DFT results

PBEsol predicts that rocksalt GaN has a maximum zone-centre vibrational frequency of the computational cell of 566.7 cm^-1.
Measurements on undoped GaInS3 (P61) find a band gap of 2.73 eV (imaging spectroscopic ellipsometry). LDA gives a neutral Ga vacancy defect in GaInS3 in R3c, no. 161 (30-atom cell) a calculated largest energy gap near the Fermi level of 0.269 eV and a calculated energy gap between occupied and unoccupied states of 0.000 eV.
PBEsol+SOC gives a (110)-oriented film of HfRu (about 11 Å thick, with Li for the outermost Hf) a work function φ of 3.91 eV.
PBEsol+D3 gives an atomically thin sheet of HgPbSe2 in R3m, no. 160 (3 layers) (remark: doubtful) an ionization potential of 5.83 eV.
PBE gives ordered Ge2Sn0.5Si0.5N4 in R3m, no. 160 a cell length a of 5.907 angstrom and a cell parameter along the c axis of 14.59 angstrom.
As measured, SiO2 (P41212) has a volume of 14.27 Å³/atom (296 K, diffraction). MACE-MPA-0+D3(BJ) (machine-learned potential) predicts that α-cristobalite SiO2 in P41212 has a cell volume per atom of 14.0 Å^3/atom.
When Ge2SSe (alloy, Pnma) is measured, the ionisation energy is 5.6 eV (XPS). HSE06@PBE predicts that a sheet of Ge2SSe in P21/m (2 layers) has an ionization potential of 4.86 eV.
rev-vdW-DF2 gives an atomically thin sheet of ordered Sn0.25Ge0.75S0.25Se0.75 in R3m, no. 160 (1 layer) a mean nearest-neighbour distance of 2.612 angstrom, a distance between the outermost atomic planes of 13.24 angstrom and a cell length a of 3.792 angstrom.